First-principles data

## HfCs$_2$F$_6$ (space group P$\bar{3}$m1, no. 164)
BEEF-vdW results
lattice parameter a: 6.593 Å
c: 5.231 Å
measured: a = 6.39, c = 5 Å (hexagonal, powder, X-ray diffraction card)

## TiOBr (space group Pmmn, no. 59)
optB86b-vdW results
lattice parameter a: 3.360 Å
lattice constant b: 4.020 Å
c: 7.947 Å
measured: a = 3.487, b = 3.787, c = 8.529 Å (diffraction, on the paper's own axes)

## AlMnCu$_2$ Heusler alloy
B3LYP results
lattice parameter a: 6.034 Å
measured: a = 5.949 Å (L21, 298 K)

## body-centered cubic Nb
PBE results
lattice parameter a: 3.309 Å
measured: a = 3.3 Å (293 K, X-ray diffraction)

## Al$_2$SrO$_4$ (space group P2$_1$, no. 4)
PBE0 results
lattice parameter a: 5.162 Å
lattice constant b: 8.825 Å
c: 8.462 Å
angle between the a and c axes: 93.55 °
measured: a = 8.444, b = 8.822, c = 5.16 Å (298 K, powder diffraction, on the paper's own axes)

## Tl$_2$TeI$_6$ (space group P2$_1$/c, no. 14)
r2SCAN results
lattice parameter a: 7.851 Å
lattice constant b: 8.575 Å
c: 13.708 Å
angle between the a and c axes: 124.14 °
measured: a = 7.765, b = 8.174, c = 13.756 Å (X-ray powder diffraction, on the paper's own axes)

## Ga$_2$BaGe$_2$O$_8$ (space group P2$_1$/c, no. 14)
r2SCAN+rVV10 results
lattice parameter a: 8.829 Å
lattice constant b: 9.895 Å
c: 9.198 Å
angle between the a and c axes: 90.21 °

## Nd₄InSbS₉ (space group P4₃2₁2)
r2SCAN+rVV10 results
lattice parameter a: 10.135 Å
c: 27.936 Å
measured: a = 10.072, c = 27.829 Å (293 K, diffraction)

## A15 SnV$_3$
rev-vdW-DF2 results
lattice parameter a: 4.930 Å
measured: a = 4.97 Å (diffraction)

## CrCl2 (space group Pnnm)
r2SCAN results
lattice parameter a: 6.038 Å
lattice constant b: 6.685 Å
c: 3.447 Å
measured: a = 6.624, b = 5.974, c = 3.488 Å (X-ray powder diffraction, on the paper's own axes)

## CsCl-type RhGd
r2SCAN+rVV10 results
lattice parameter a: 3.429 Å
measured: a = 3.442 Å (CsCl type)

## MgBaF$_4$ (space group Cmc2$_1$, no. 36)
vdW-DF-cx results
lattice parameter a: 4.130 Å
lattice constant b: 14.571 Å
c: 5.831 Å
measured: a = 4.124, b = 14.501, c = 5.817 Å (200 K, diffraction, on the paper's own axes)

## α-Cd$_3$As$_2$ (space group I4$_1$/acd, no. 142)
optB86b-vdW results
lattice parameter a: 12.714 Å
c: 25.651 Å
measured: a = 12.67, c = 25.48 Å (α, body-centered tetragonal, single crystal, X-ray Weissenberg photographs)

## vacancy-ordered double perovskite Rb$_2$TeBr$_6$ (space group Fm$\bar{3}$m, no. 225)
RPBE results
lattice parameter a: 11.634 Å
measured: a = 10.713 Å (X-ray diffraction)

## NdB$_4$ (space group P4/mbm, no. 127)
BLYP results
lattice parameter a: 7.294 Å
c: 4.169 Å
measured: a = 7.22, c = 4.103 Å (295 K, powder XRD)

## PtSe$_2$ (space group P$\bar{3}$m1, no. 164)
vdW-DF3-opt2 results
lattice parameter a: 3.783 Å
c: 4.943 Å
measured: a = 3.728, c = 5.081 Å (Cd(OH)2 type, 293 K, X-ray powder diffraction)

## Rh$_2$Lu Laves phase
SCAN results
lattice parameter a: 7.374 Å
measured: a = 7.412 Å (C15 Cu2Mg type)

## cubic BaSnO3 (space group Pm-3m)
r2SCAN results
lattice parameter a: 4.137 Å
measured: a = 4.12 Å (perovskite)

## CsCl-type RhHo
revTPSS results
lattice parameter a: 3.364 Å
measured: a = 3.388 Å (diffraction)

## sursassite Mn$_2$Al$_3$Si$_3$O$_{14}$H$_3$
HSE06+D3 results
remark: D3 may have made this false
lattice parameter a: 8.575 Å
lattice constant b: 5.710 Å
c: 9.599 Å
angle between the a and c axes: 109.08 °

## hcp Ru
rVV10 results
lattice parameter a: 2.746 Å
c: 4.333 Å
measured: a = 2.706, c = 4.282 Å (polycrystal, X-ray diffraction)

## α-GaAgO$_2$
r2SCAN results
lattice parameter a: 2.984 Å
c: 18.626 Å
measured: a = 2.989, c = 18.523 Å (3-layer polytype, powder XRD)

## C15 ScIr2 (space group Fd-3m)
B3LYP results
lattice parameter a: 7.429 Å
measured: a = 7.347 Å (C15)

## CrSrO$_4$ (space group P2$_1$/c, no. 14)
revTPSS results
lattice parameter a: 6.735 Å
lattice constant b: 7.426 Å
c: 8.618 Å
angle between the a and c axes: 126.28 °
measured: a = 7.065, b = 7.376, c = 6.741 Å (monazite-type, P21/n setting, powder XRD, on the paper's own axes)